DFT results

Compound & Space group & System & experiment & Functional & Remark & Result \\
\hline
Ca2OsBiO6 & R-3 & -2% biaxial strain in the (0001) plane & - & LDA & - & largest spin moment on one atom 1.721 μB \\
HfIrCuIn & F-43m & - & - & WC & - & volume 17 Å³/atom \\
AlScPt2Ga2 & P-3m1 & on the lattice of MgScPt2Ga2 & - & HSE06 & - & density of states within about 0.2 eV of the Fermi level 0.317 states/eV per atom \\
Ga3B3As4Sb2 & P3m1 & - & - & r²SCAN & - & lattice constant a 3.808 Å; lattice constant c 18.97 Å; density 5.470 g/cm³; mean distance to the nearest neighbour 2.286 Å \\
YSc2Si4 & Immm & - & - & rev-vdW-DF2 & - & density of states within about 0.2 eV of the Fermi level 0.328 states/eV per atom \\
Fe2CoNi & P4/mmm & - & - & EAM (force field) & doubtful: it relaxed to a cell whose proportions differ from the given one's by over 8%; without LO-TO splitting & top optical phonon 278 cm-1 \\
intermetallic Fe5Ir & P4/mmm & - & - & LDA & - & density of states within about 0.2 eV of the Fermi level 1.098 states/eV per atom; spin polarisation near the Fermi level 10.03 %; largest spin moment on one atom 2.158 μB \\
aluminum zirconium titanium oxide Al4ZrTi2O12 & R-3 & -1.5% [11-20] uniaxial strain & - & r²SCAN & - & energy relative to the unstrained cell 2.313 meV/atom; uniaxial stress, positive in tension -4.794 GPa \\
C4H12F4O2Se2Sn2 & P-1 & 1 GPa & - & PET-OMat-S+D3(BJ) (machine-learned potential) & - & volume 11 Å³/atom \\
IrAg6 & I4/mmm & - & - & HSE06 & - & density of states within about 0.2 eV of the Fermi level 0.414 states/eV per atom \\
Mg2GeO4 & I-42d & (001)-plane biaxial strain: -3% & unstrained Mg2GeO4 (Fd-3m): volume = 10.01 Å³/atom (diffraction) & HSE06 & - & volume 12 Å³/atom \\
hafnium rhodium silver silicide HfRh4Ag2Si & P4/mmm & - & - & PBEsol & - & elastic constant C44 79.89 GPa; Poisson's ratio (Hill average) 0.388; longitudinal speed of sound in a polycrystal 4.882 km/s; transverse speed of sound in a polycrystal 2.086 km/s; elastic Debye temperature 286.5 K \\
Ga5In3N7As & P3m1 & - & - & rVV10 & - & volume 15 Å³/atom \\
HfNb2Si2C5 & R3m & -1.5% biaxial strain in the (0001) plane & - & PET-OMAD-S (machine-learned potential) & - & energy relative to the unstrained cell 6.216 meV/atom; mean in-plane stress, positive in tension -5.153 GPa \\
intermetallic Zr4AuIn3 & P4/mmm & - & - & r²SCAN & - & lattice constant a 3.143 Å; lattice constant c 17.26 Å; density 8.826 g/cm³; mean distance to the nearest neighbour 3.078 Å \\
KTlInF7 & Imma & Imm2 order with 0% unlike pairs & - & r²SCAN & - & mean electron mass 0.53 m_e \\
intermetallic FeCoPd4Cu10 & C2/m & at the lattice parameters of FeCoPd4Ni10 & - & PBEsol & - & net moment 0.3 μB/atom \\
zinc titanium fluoride ZnTiF6 & Fm-3m & - & - & PBEsol & - & Poisson's ratio (Hill average) 0.335; longitudinal speed of sound in a polycrystal 6.631 km/s; transverse speed of sound in a polycrystal 3.304 km/s; elastic Debye temperature 451.2 K \\
Ag2CdSTe & P3m1 & at the lattice parameters of Na2CdSTe & - & PBEsol & - & mean distance to the nearest neighbour 2.692 Å; mean distance from the Ag site to its first shell of neighbours 2.949 Å \\
intermetallic HfMnRhFe & F-43m & - & - & OFR2 & - & density of states within about 0.2 eV of the Fermi level 0.663 states/eV per atom; mean Fermi velocity 2.506 10⁵ m/s; spin polarisation near the Fermi level 47.16 %; largest spin moment on one atom 3.343 μB \\
SnGeO4 & Cmmm & (100)-plane biaxial strain: +1.2% & - & vdW-DF-C09 & - & mean electron mass 0.16 m_e \\
intermetallic Fe6Co2Pt3Ni & Amm2 & (100)-plane biaxial strain: +1.5% & - & PBEsol & doubtful & energy relative to the unstrained cell 2.787 meV/atom \\
PdO2F & C222_1 & (010)-plane biaxial strain: +3% & - & LDA & - & density of states within about 0.2 eV of the Fermi level 0.517 states/eV per atom \\
intermetallic TiTaFeCo & F-43m & (001)-plane biaxial strain: -2% & - & r²SCAN & - & volume 14 Å³/atom \\
NaRuBiSbO6 & R3 & (0001) plane strained biaxially by +2.4%, remaining dimensions unchanged & - & HSE06 & - & largest spin moment on one atom 0.869 μB \\
tantalum ruthenium germanide Ta2RuGe2 & P4/mbm & - & - & PBEsol & - & lowest optical phonon at the zone centre (negative if imaginary) 63.15 cm⁻¹ \\
intermetallic NiAgCu6 & P2/m & 2.5 GPa & - & SevenNet-0 (machine-learned potential) & - & volume 12 Å³/atom \\
NaZn2AlSe4 & Fmm2 & - & - & PBEsol & - & computed band gap 1.5 eV \\
IrPt & R-3m & - & Ir0.5Pt0.5 (fcc solid solution, Fm-3m): bulk modulus = 321 GPa (300 K, synchrotron XRD in diamond anvil cell) & PET-OMAD-S (machine-learned potential) & - & bulk modulus 293 GPa \\
Mg4WTe3O16 & C2 & -1% biaxial strain in the (001) plane & - & PBEsol & - & mean electron mass 0.49 m_e \\
ScCuOSe & R-3m & - & - & PBEsol & - & energy of formation -1.9 eV/atom \\
P3Cl14Br & I4/m & - & - & AM05 & doubtful: it includes the strain energy of another functional's geometry & energy of formation -0.6 eV/atom \\